{"formula": "RhV", "sg": "No. 51", "xc": "WC", "density of states within about 0.2 eV of the Fermi level [states/eV per atom]": 1.382, "mean Fermi velocity [10⁵ m/s]": 2.809}
{"formula": "CaAlSiO4F", "sg": "C2/c", "xc": "PBEsol", "calculated band gap [eV]": 5.33}
{"formula": "SnBr2 (stannous bromide)", "sg": "No. 12", "case": "at 2 GPa", "xc": "HSE06", "calculated smallest direct gap [eV]": 2.513, "experimental value": "SnBr2 (Pnma) at ambient pressure: band gap 3.5 eV (single crystal, 300 K, optical absorption)"}
{"formula": "2H-SiC", "sg": "P63mc", "case": "+2.4% uniaxial strain along [1-100], other dimensions held", "xc": "PBEsol", "energy relative to the unstrained cell [meV/atom]": 8.844, "uniaxial stress, positive in tension [GPa]": 11.54}
{"formula": "InSbTe3", "sg": "No. 36", "xc": "r2SCAN+D3(BJ)", "remark": "without LO-TO splitting", "highest zone-center phonon [cm⁻¹]": 182}
{"formula": "Cu2RhSc", "sg": "No. 123", "xc": "HSE06", "formation energy [eV per atom]": -0.55}
{"formula": "ZnInTlSiTe4", "sg": "No. 23", "xc": "AM05+SOC", "remark": "doubtful: the gap is so narrow that the bands may be crossed or inverted", "calculated band gap [eV]": 0.07}
{"formula": "In7AsSb6", "sg": "R3m", "xc": "PBEsol", "remark": "metallic, and in good metals electrons carry most of the heat; the lattice part leaves out scattering by electrons, so may be too high", "lowest optical phonon at the zone centre (negative if imaginary) [cm⁻¹]": 19.97, "mean lattice thermal conductivity at 300 K [W/(m K)]": 8.290, "lattice thermal conductivity across the c axis at 300 K [W/(m K)]": 8.575, "lattice thermal conductivity along the c axis at 300 K [W/(m K)]": 7.721, "mean lattice thermal conductivity at 300 K with a single isotope of each element [W/(m K)]": 8.323}
{"formula": "AuCuY2", "sg": "No. 225", "xc": "r2SCAN", "density [g/cm³]": 8.271, "mean distance to the nearest neighbour [Å]": 3.057, "lattice constant a [Å]": 7.061, "mean distance from the Au site to its 8 nearest neighbours [Å]": 3.057}
{"formula": "Pd3Ca2Si", "sg": "No. 166", "case": "-1% biaxial strain in the (11-20) plane", "xc": "PET-OMat-S (machine-learned potential)", "volume [Å³ per atom]": 18.3}
{"formula": "OsSbS", "sg": "No. 14", "xc": "r2SCAN", "volume [Å³ per atom]": 18.7}
{"formula": "Tl2Li2STeSe2", "sg": "No. 1", "xc": "HSEsol", "longitudinal speed of sound in a polycrystal [km/s]": 2.984, "transverse speed of sound in a polycrystal [km/s]": 1.557, "elastic Debye temperature [K]": 173.2}
{"formula": "zircon (ZrSiO4)", "xc": "LAK", "remark": "doubtful: it includes the strain energy of another functional's geometry", "formation energy [eV per atom]": -3.49, "experimental value": "formation enthalpy -2033.4 kJ/mol (zircon)"}
{"formula": "LaPtAsO", "sg": "P4/nmm", "xc": "r2SCAN", "formation energy [eV per atom]": -2.04}
{"formula": "Be2Hg2Se3Te", "sg": "R3m", "xc": "PET-MAD-S 1.6 (machine-learned potential)", "lowest optical phonon at the zone centre (negative if imaginary) [cm⁻¹]": 14.44}
{"formula": "CdCN2 (cadmium carbodiimide)", "sg": "No. 166", "case": "+3% shear strain between [0001] and [11-20]", "xc": "rev-vdW-DF2", "calculated smallest direct gap [eV]": 2.294}
{"formula": "SrCsCO3F", "sg": "No. 187", "case": "+1.5% biaxial strain in the (11-20) plane, other dimensions held", "xc": "r2SCAN+D3(BJ)-ATM", "remark": "without LO-TO splitting", "highest zone-center phonon [cm⁻¹]": 1445}
{"formula": "Mg4PbS3Se2", "sg": "No. 12", "xc": "PBEsol", "hole mass (harmonic mean over directions) [m_e]": 0.434}
{"formula": "L12 Ru3Nb", "case": "+2% uniaxial strain along [001]", "xc": "SCAN", "density of states within about 0.2 eV of the Fermi level [states/eV per atom]": 1.026, "mean Fermi velocity [10⁵ m/s]": 5.090, "energy relative to the unstrained cell [meV/atom]": 4.498, "uniaxial stress, positive in tension [GPa]": 5.346}
{"formula": "monoclinic indium(II) selenide", "xc": "B1WC", "calculated smallest direct gap [eV]": 2.026, "experimental value": "InSe (layered): smallest direct gap 1.42 eV (optical)"}
{"formula": "B2NP", "sg": "No. 115", "case": "-1.5% biaxial strain in the (110) plane", "xc": "r2SCAN", "volume [Å³ per atom]": 8.4}
{"formula": "MgZn5S6", "sg": "P3m1", "xc": "r2SCAN", "volume [Å³ per atom]": 20.1}
{"formula": "AlAuHf", "sg": "No. 216", "xc": "PBEsol", "remark": "without LO-TO splitting", "highest zone-center phonon [cm⁻¹]": 260}
{"formula": "Pt3Nb2", "sg": "No. 139", "xc": "PET-OMat-S (machine-learned potential)", "formation energy [eV per atom]": -0.55}